Task: estimate the r2SCAN+rVV10 result for the intermetallic Rh<sub>2</sub>NiZn<sub>3</sub> (10-10) surface in P-3m1 (3.6 Å film).
Answer: vacuum work function 4.69 eV

Task: estimate the r²SCAN result for Ga2Al3P5 in R3m.
Answer: volume per atom 20.4 A^3/atom

Q: What does HSE give for the Au<sub>2</sub>CNV<sub>4</sub> (10-10) surface in P-3m1 (7.6 Å film)?
A: The theoretical E<sub>gap</sub> is 0.00 eV.

Q: What does HISS give for the intermetallic TaPt<sub>8</sub> (0 0 1) surface in I4/mmm (5.9 Å film)?
A: The DOS near E<sub>F</sub> (about ±0.2 eV) is 0.611 states/eV per atom.

Task: estimate the GGA-PBEsol result for a (110)-oriented film of intermetallic Hf<sub>5</sub>In<sub>3</sub> (about 11 Å thick ({100} on the underlying cubic axes), with Mg for the outermost In).
Answer: DOS near E<sub>F</sub> (about ±0.2 eV) 1.257 states/eV per atom

Q: What does TASK give for a V<sub>La</sub><sup>0</sup> center (site 3 of 4) in La<sub>2</sub>BiO<sub>5</sub> (lanthanum bismuth oxide) in C2 (32-atom cell)?
A: The net magnetic moment of the simulation cell (spin only) is 1.001 μ_B and the highest spin magnetic moment among all atomic sites is 0.506 μ_B.

Q: What does SevenNet-l3i5 (machine-learned potential) give for V2CGe in R3m?
A: The C44 is 38.96 GPa, the ν (Hill average) is 0.361, the polycrystalline P-wave velocity is 5.819 km/s, the speed of sound (shear waves, polycrystal) is 2.713 km/s and the Θ<sub>D</sub> (elastic) is 397.8 K.

Q: What does r²SCAN give for a Pt<sub>Mg</sub> center in Al<sub>2</sub>MgO<sub>4</sub> spinel in Fd-3m (1 in 8)?
A: The net magnetic moment of the simulation cell (spin only) is 2 μ_B.

Q: What does GGA-PBEsol give for Ag6InSb in P4/mmm?
A: The DOS near E<sub>F</sub> (about ±0.4 eV) is 0.270 states/eV per atom.

Task: estimate the HSEsol result for a V<sub>Zr</sub><sup>0</sup> center (8-fold site) in Ni<sub>2</sub>Zr<sub>3</sub>Ge<sub>4</sub> (nickel zirconium germanide) in C2/m (27-atom cell).
Answer: DOS near E<sub>F</sub> (about ±0.4 eV) 0.368 states/eV per atom

Task: estimate the Stillinger-Weber (force field) result for Cd<sub>4</sub>SSe<sub>3</sub>TeZn in C2.
Answer: formation energy referenced to the Imm2 phases of Cd<sub>4</sub>ZnS<sub>4</sub>Te and Cd<sub>4</sub>ZnSe<sub>4</sub>Te 1.043 meV per atom

In the lab, Ta2Co (I4/mcm) shows a = 6.116, c = 4.969 Å (diffraction).
Task: estimate the r²SCAN result for intermetallic Ta<sub>2</sub>Co in I4/mcm.
Answer: unit cell dimension a 6.081 Å and unit-cell parameter c 4.964 Å